{"compound": "monoclinic GaSiO3", "space_group": "C2/c", "method": "r2SCAN+rVV10", "electron effective mass for density of states calculations [mₑ]": 3.39, "hole density-of-states effective mass [mₑ]": 5.36, "smallest vertical gap to the next band up among states near the conduction band edge [eV]": 0.68, "electron effective mass in the lightest direction [mₑ]": 1.41, "effective electron mass m_n* in the direction of largest mass [mₑ]": 5.75, "absolute CBM offset between spin channels [eV]": 0.00}
{"compound": "hexagonal Pd2HfGa(10-12) surface", "space_group": "P6_3/mmc", "method": "r2SCAN", "work function Φ [eV]": 4.09}
{"compound": "orthorhombic LiGe2N3", "space_group": "Cmc2_1", "method": "HSE06+D3", "E_form [eV atom⁻¹]": -0.49}
{"compound": "Fe8Co", "space_group": "I4/mmm", "method": "r2SCAN", "theoretical density [g cm⁻³]": 8.01, "decomposition energy ΔE_d (compound minus competing phases) [meV atom⁻¹]": 2, "cohesion energy [eV atom⁻¹]": 4.73, "density of states at the Fermi energy [per eV per atom]": 0.71}
{"compound": "orthorhombic Ba4Ag4Ge2Te9", "space_group": "Pbam", "method": "r2SCAN", "E_form [eV atom⁻¹]": -0.99}
{"compound": "BaSrCaIn6O12", "space_group": "P-6", "method": "r2SCAN", "E_form [eV atom⁻¹]": -2.22}
{"compound": "Sc2ZnN", "space_group": "P63/mmc", "system": "(10-11) surface", "method": "r2SCAN", "γ_surf [J/m2]": 1.27}
{"compound": "rhombohedral AgPb15Zr16O48", "space_group": "R3", "method": "r2SCAN", "compression modulus [GPa]": 105}
{"compound": "perovskite CdSnO3", "experiment": "band gap 3.0 eV (powder)", "method": "G0W0 with the Wannier-Mott model (from r2SCAN)", "remark": "with the binding by the Wannier-Mott model", "calculated E_g^opt (G0W0+BSE) [eV]": 2.72, "lowest zero-momentum exciton energy E_X (G0W0/BSE) [eV]": 2.72}
{"compound": "rhombohedral Sr2IrZn(0001) surface", "space_group": "R3m", "method": "r2SCAN+rVV10", "γ_surf [J/m2]": 0.28}
{"compound": "chalcopyrite BeSiAs2", "space_group": "I-42d", "method": "evGW0", "calculated bandgap [eV]": 1.97}
{"compound": "LaPtSn", "space_group": "P-62m", "system": "(10-10) surface", "method": "r2SCAN+rVV10", "work function Φ [eV]": 2.82}
{"compound": "foordite (SnNb2O6)", "system": "gap: HSE06", "method": "the Bethe-Salpeter equation (on r2SCAN's bands)", "S_1 exciton binding energy (BSE) [eV]": 0.270, "splitting between the lowest singlet and the lowest bright exciton [meV]": 91, "energy difference ΔE between the first non-dark singlet state and the lowest singlet state [meV]": 91, "total oscillator strength per unit volume of the lowest-energy bright exciton [per nm³]": 1.26, "polarization-maximized oscillator strength of the lowest bright excitonic transition [per nm³]": 3.8, "E(S_1) − E(T_1) [meV]": 12.1}
{"compound": "Ag3SiTe4", "space_group": "I-42m", "system": "(001) surface", "method": "r2SCAN", "γ_surf [J/m2]": 0.29}
{"compound": "hexagonal Ca2CuZn2As3", "space_group": "P6_3/mmc", "method": "r2SCAN", "atomic volume [Å^3/atom]": 20.4}
{"compound": "orthorhombic Sr8PbCu7F32", "space_group": "Immm", "method": "r2SCAN+U", "compression modulus [GPa]": 69}